Calculated properties

formula, symmetry, case, method, remark, result, experimental value
Zr₄PtCu, I422, "+2% (100) biaxial strain, out-of-plane dimension fixed", WC, -, electronic DOS in a window of about ±0.2 eV centered on the Fermi energy 1.196 states/eV per atom, -
ordered FeS₀.₂₅Te₀.₇₅, P4mm, "(001) biaxial strain, ε = +4.5%", rev-vdW-DF2, -, lattice parameter a 3.798 angstrom; cell length c 11.70 angstrom; mass density 6.280 g/cm3; average nearest-neighbor distance ⟨d_NN⟩ 2.415 angstrom; shortest Te–neighbor distance in the first coordination shell 2.490 angstrom; distance from Te to its farthest first-shell neighbor 2.585 angstrom, -
CsIrF₆, R-3m, "+1.5% [0001] uniaxial strain, lateral dimensions fixed", PBEsol+SOC, -, total magnetic moment per atom 0.14 Bohr magnetons per atom, -
NaAg₃HfTe₄, P-43m, under uniaxial strain of +1.6% in the [001] direction, DFT (PBEsol), -, cell volume per atom 31.3 A^3/atom, -
TiS₂Br₂, C2/m, with the lattice vectors of ZrS₂Br₂, PBEsol+DMFT, -, max. long-lived d moment (PM state) 0.068 μ_B; max. instantaneous d moment 1.405 μ_B, -
MgPb₂SnTe₃S, Pm, -, r2SCAN meta-GGA, -, average distance from the Mg site to its 6 nearest neighbors 3.030 angstrom, -
CS₂, P4₂/mnm, P = 0.5 GPa, r2SCANh, -, computed bandgap 3.57 eV, -
Mg2Y3, P4/mmm, at 6 GPa, HSE06 hybrid DFT, -, computed bandgap 0.00 eV, -
CsCr5Se8, C2/m, -, DFT (PBEsol), -, max. atomic spin moment m_s 2.957 μ_B, -
CO₂, P4₂/mnm, -, HSE06+D3, -, conduction-band effective mass 0.71 m_e, -
Zr2FeAl3, R-3m, spins up-up-down-down, DFT-LDA, -, electronic DOS in a window of about ±0.4 eV centered on the Fermi energy 1.008 states/eV per atom; max. atomic spin moment m_s 0.956 μ_B, -
Fe₃Ni₂, P4/mmm, -, DFT (PBEsol), -, formation energy -0.02 eV atom⁻¹, -
Cu7Cd, Fm-3m, +0.75% uniaxial strain along [001], GFN1-xTB (tight binding), -, cell volume per atom 14.5 A^3/atom, -
Rb₂LiAlH₆, Fm-3m, -, LAK, -, m_h* (harmonic average over directions) 0.754 m_e; median energy of optical transitions 7.441 eV, -
KMnBiCl₆, P312, magnetic moments reversed on every other (10-10) plane, BEEF-vdW, doubtful: it includes the strain energy of another functional's geometry, energy relative to the FM-initialized state -1.92 meV per Mn atom, -
AgAlS2, P3m1, -, HSE06 hybrid DFT, -, computed direct band gap 2.936 eV; Hill shear modulus 34.28 GPa; Young's modulus E in the Hill approximation 90.26 GPa; elastic constant C11 132.4 GPa; elastic constant C12 52.65 GPa; elastic constant C13 47.64 GPa, "AgAlS2 (I-42d): band gap 3.13 eV (single crystal, room-temperature gap)"
MnCu5, Amm2, -, PET-OMat-S (machine-learned potential), not the ground state, Hill shear modulus 47.48 GPa; Young's modulus E in the Hill approximation 117.0 GPa; polycrystalline Poisson's ratio ν (Hill average) 0.232; longitudinal sound velocity v_l (polycrystalline) 4.001 km/s; isotropic aggregate V_S 2.364 km/s; Debye temperature from elastic constants 339.3 K, -
RuIn₂, P4/mmm, -, r2SCAN+SOC, -, electronic DOS in a window of about ±0.4 eV centered on the Fermi energy 0.449 states/eV per atom, -
Ba₂PbTe₃, P-3m1, "+2% (0001) biaxial strain, out-of-plane dimension fixed", PET-MAD-S 1.6 (machine-learned potential), -, E_strain 7.069 meV/atom; mean in-plane stress (negative in compression) 1.338 GPa, -
LaYO₃, Imma, -, DFT (PBEsol), -, conduction-band effective mass 0.71 m_e, -
SrMgNi₂Si₂, P-3m1, with the lattice vectors of SrMgPt₂Si₂, r2SCAN meta-GGA, -, average nearest-neighbor distance ⟨d_NN⟩ 2.573 angstrom; average distance from the Ni site to its 7 nearest neighbors 2.528 angstrom, -
TiMn₂Fe₅, I4/mmm, "(001) biaxial strain, ε = -1.5%", DFT (PBEsol), doubtful: it relaxed to a cell whose proportions differ from the given one's by over 8%, electronic DOS in a window of about ±0.2 eV centered on the Fermi energy 1.027 states/eV per atom; electron spin polarization in an energy window around E_F -9.72 %; max. atomic spin moment m_s 1.444 μ_B; E_strain 6.028 meV/atom; mean in-plane stress (negative in compression) -6.227 GPa, -
ordered In₀.₈Ga₀.₂N, I-4, -, DFT (PBEsol), -, cell volume per atom 14.6 A^3/atom, -
C7H7ClO4, P-1, +4.5% biaxial strain in the (010) plane, rVV10, doubtful, conduction-band effective mass 6.81 m_e, -
Lu₄FeCd₃, P4/mmm, -, DFT (PBEsol), -, incompressibility 75 GPa, -
Zr₄IrRhCo₂, Amm2, -, DFT (PBEsol), -, cell volume per atom 16.9 A^3/atom, -
AgScInAl, Pmmm, "+1.5% [010] uniaxial strain, lateral dimensions fixed", DFT (PBEsol), -, electronic DOS in a window of about ±0.2 eV centered on the Fermi energy 0.538 states/eV per atom; ⟨v_F⟩ 5.978 10⁵ m/s; E_strain 1.746 meV/atom; uniaxial stress σ (positive in tension) 2.040 GPa, -
LaLiGa, P63/mmc, -, HSE06 hybrid DFT, doubtful: it includes the strain energy of another functional's geometry, formation energy -0.37 eV atom⁻¹, -
Hf4Ru5Li, P4/mmm, -, DFT (PBEsol), -, lowest optical-branch frequency at the BZ center (negative for an imaginary mode) 38.92 cm^-1, -
CaPtSb₂, P4/nmm, -, DFT (PBEsol), -, electronic DOS in a window of about ±0.2 eV centered on the Fermi energy 0.428 states/eV per atom, -
orthorhombic-II HfO₂, -, "(001) biaxial strain, ε = -1.5%", mTASK, -, conduction-band effective mass 0.91 m_e, -
MgB₄, Pnma, "(100) biaxial strain, ε = -1.2%", HSE06 hybrid DFT, -, distance from B to its farthest first-shell neighbor 1.811 angstrom; ε_zz (z normal to the (100) plane) 0.961 %, -